Calculated properties

Compound  Space group  Theory  Result  experiment
K2CrH2O  Immm  r²SCAN  energy of formation -0.8 eV/atom  -
RhCa2H5  P4/nmm  r²SCAN  energy of formation -0.7 eV/atom  -
NaRbSb2O6  P-31m  r2SCAN+rVV10  energy of formation -1.8 eV/atom  -
HfZnO3  R-3  r²SCAN  volume 12 Å³/atom  -
YRu2O6  P-31m  r²SCAN  volume 12 Å³/atom  -
V2FeAg2KO8  P-3  r²SCAN  largest atomic moment 3.92 μB; magnetisation 0.00 T; lead of parallel spins over the best other order -4 meV per magnetic atom  ordered moment 3 μB (for Fe, 1.5 K, neutron powder diffraction)
Li7N2F  Cmmm  r²SCAN  energy of formation -0.8 eV/atom  -
AgLiO2  P42/mmc  r²SCAN  calculated band gap 0.8 eV  -